Calculated properties

compound & space group & case & method & remark & result & experimental value \\
\hline
chalcopyrite CuInSe2 & I-42d & +0.75% shear strain between [100] and [001] & HSE06 & - & calculated VBM–CBM gap 0.76 eV & unstrained CuInSe2 (chalcopyrite, I-42d): band gap 1.01 eV (quoted experimental gap-composition relation) \\
ordered Hf0.2Ti0.8S0.6Se1.4 & P3m1, #156 & (0001) biaxial strain, ε = +2.4% & LDA & - & DOS within ~0.4 eV of EF 0.286 states/eV per atom; energy relative to the unstrained structure 9.993 meV per atom; average in-plane normal stress (+ tensile, − compressive) 3.333 GPa & - \\
MgSnAs2 & R3m, #160 & uniaxial strain ε = +3% along [0001] & PBEsol & doubtful & DOS within ~0.2 eV of EF 0.082 states/eV per atom & - \\
α-Si3N4 & P31c & +2.4% biaxial strain in the (10-10) plane, other dimensions held & GFN1-xTB (tight binding) & - & electron effective mass m* 0.94 m_e & Si3N4 (amorphous): electron mass 0.5 m_e (film, approximate value) \\
carbon & - & 2D slab, uniaxially strained in-plane by +4.8%, normal to a shortest lattice vector, remaining dimensions unchanged & LCBOP (force field) & - & energy relative to the unstrained structure 55.89 meV per atom; uniaxial membrane stress (negative in compression) 13.53 N/m & - \\
Zr3CN2 & C2/m, #12 & - & r2SCAN & doubtful: it includes the strain energy of another functional's geometry & total energy with respect to the C2/m configuration with 44% unlike-atom pairs 9.264 meV per atom & - \\
PbSn & Pmma, #51 & - & LAK & - & DOS within ~0.2 eV of EF 0.194 states/eV per atom; Fermi-surface average of vF 6.018 10⁵ m/s & - \\
Sr2TiMnO6 & Fm-3m, #225 & - & PBE & not the ground state & calculated VBM–CBM gap 1.11 eV & - \\
ordered LiTa0.5Nb0.5O3 & R3, #146 & R3 ordering, 23% unlike pairs & PBE & doubtful: it includes the strain energy of another functional's geometry & heat of formation -2.49 eV/atom & - \\
ordered Hf0.25Zr0.75O2 & P-4m2, #115 & - & PBE & - & lattice constant a 3.617 Å; c 10.55 Å; ρ 6.978 g cm⁻³; mean nearest-neighbour distance 2.076 Å & - \\
TiMoS2Te2 & P-6m2, #187 & (0001) biaxial strain, ε = +0.75% & r2SCAN+rVV10 & - & magnetic moment 0.04 Bohr magnetons per atom & - \\
HfSiC2 & P63mc, #186 & using the TiSiC2 cell parameters & PBEsol & - & mean nearest-neighbour distance 1.894 Å; mean bond length between the Hf site and its 4 nearest neighbours 2.052 Å & - \\
PbRu3O8 & C2/m, #12 & uniaxial strain ε = -2% along [001] & PBEsol & - & volume per atom 11.3 A^3/atom & - \\
Ba2ZrSnO6 & P4/mmm & +3% biaxial strain in the (100) plane & PBE & - & calculated VBM–CBM gap 1.79 eV & unstrained BaZr0.5Sn0.5O3 (alloy, Pm-3m): band gap 4.2 eV (UV-vis diffuse reflectance at room temperature) \\
HfCo6Ge6 & P6/mmm, #191 & - & PBE & - & ρ 9.322 g cm⁻³; mean nearest-neighbour distance 2.456 Å; lattice constant a 5.058 Å; c 7.782 Å; mean bond length between the Hf site and its 20 nearest neighbours 3.053 Å & - \\
CuGaSSe & P3m1, #156 & - & PBE+D3(BJ) & - & DOS within ~0.2 eV of EF 0.233 states/eV per atom; Fermi-surface average of vF 2.360 10⁵ m/s & - \\
fcc palladium & - & - & PBEsol & - & elastic constant C44 77.14 GPa & C44 72 GPa (fcc, 300 K) \\
Al3B5As8 & Pm & - & rev-vdW-DF2 & - & avg. 1NN shell distance (As site) 2.150 Å & - \\
ordered NaTa0.5Nb0.5O3 & P4/mmm, #123 & - & PBE0@PBE & - & calculated minimum vertical band gap 4.503 eV & - \\
Bi5Sb3S12 & Pm & - & r2SCAN & - & electron effective mass m* 0.39 m_e & - \\
Ag2I3 & R-3c, #167 & at 1.5 gigapascals & LDA & doubtful: it relaxed to a cell whose proportions differ from the given one's by over 8% & DOS within ~0.2 eV of EF 0.898 states/eV per atom & - \\
ZrWN2 & P-6, #174 & (0001) in-plane biaxial strain of -3%, no out-of-plane cell relaxation & r2SCAN & - & mean nearest-neighbour distance 2.065 Å; shortest Zr–neighbor distance in the first coordination shell 2.088 Å; maximum first-shell bond length around zirconium 2.203 Å & - \\
SnGe7 & P3m1 & +1.5% biaxial strain in the (0001) plane & SevenNet-0 (machine-learned potential) & - & energy relative to the unstrained structure 1.786 meV per atom; average in-plane normal stress (+ tensile, − compressive) 0.793 GPa & - \\
zinc(II) oxide & F-43m, #216 & - & B3LYP & - & calculated VBM–CBM gap 2.68 eV & band gap 3.27 eV (zinc blende) \\